B33 HfPt (Cmcm, no. 63) / PBEsol / B0 195 GPa
tetragonal FrScO2 (I-42d, no. 122) / HSE06 / B0 49 GPa
orthorhombic Cd2Zn3Se4Te (Imm2, no. 44) / PBEsol / B0 56 GPa
orthorhombic Zr2Ni2Sn (Cmmm, no. 65) / r²SCAN / B0 129 GPa
Nb5Cr (P4/mmm) / PBEsol / B0 190 GPa
orthorhombic V2Ru2Co3Pt (Fmmm, no. 69) / SevenNet-l3i5 (machine-learned potential) / B0 254 GPa
rhombohedral Ca2Rh3Zn (R-3m, no. 166) / PBEsol / B0 119 GPa
rhombohedral Mg3NbSbO8 (R3m, no. 160) / PBEsol / B0 115 GPa
Ti5WC3 (P3m1) / PBEsol / B0 168 GPa
orthorhombic Ti2PtAl5 (Cmmm, no. 65) / PET-MAD-S 1.6 (machine-learned potential) / B0 124 GPa
tetragonal ScRh2Ag (P4/mmm, no. 123) / HSE06 / B0 160 GPa
trigonal KLiMgTe2 (P3m1, no. 156) / PET-OMAD-S+D3(BJ) (machine-learned potential) / B0 27 GPa
monoclinic MgNbVO2F8 (Cm, no. 8) / HSE06+D3(BJ) / B0 25 GPa
alpha-AlH3 / PET-OMAD-S (machine-learned potential) / B0 34 GPa; vs lab value: bulk modulus = 40 GPa
tetragonal MgSO4 (I41/amd, no. 141) / r²SCAN / B0 104 GPa; vs lab value: MgSO4 (Cmcm): bulk modulus = 64.11 GPa (neutron powder diffraction to 6.4 GPa at room temperature)
SrCuN (P42/mmc) / PBEsol / B0 92 GPa
trigonal LiLuTe2 (P3m1, no. 156) / PET-OMat-S (machine-learned potential) / B0 30 GPa
rhombohedral Ba2MgCu (R3m, no. 160) / MACE-MPA-0 (machine-learned potential) / B0 10 GPa
YLiAu4 (R3m) / PBEsol / B0 117 GPa
Lu6As2PSb3 (C2/m) / MACE-MPA-0 (machine-learned potential) / B0 71 GPa
TaRu5Si4 (P4/mmm) / HSE06 / B0 290 GPa
monoclinic MgZnGe2O6 (C2/c, no. 15) / MACE-MPA-0 (machine-learned potential) / B0 68 GPa
LiSrSb (P4/nmm) / LDA / B0 39 GPa
tetragonal TaPt3 (P4/mmm, no. 123) / PBEsol / B0 269 GPa
hexagonal HfNbCN (P-6m2, no. 187) / PBEsol / B0 289 GPa
orthorhombic Al2ZrO5 (Cmcm, no. 63) / rigid-ion Morse (force field) / B0 200 GPa
hexagonal SrLiBi (P-6m2, no. 187) / HSE06 / B0 30 GPa
hexagonal NiCo2Sn2 (P-6m2, no. 187) / PET-OMat-S (machine-learned potential) (remark: not the ground state) / B0 123 GPa
tetragonal MnFe2Pd3 (P4/mmm, no. 123) / r²SCAN (remark: not the ground state) / B0 163 GPa
monoclinic Zr5Mo (C2/m, no. 12) / PET-OMat-S (machine-learned potential) / B0 85 GPa
tetragonal Rh3Si (I4/mcm, no. 140) / PBEsol / B0 268 GPa
tetragonal Sr2IrAgC (P4/mmm, no. 123) / PBEsol / B0 71 GPa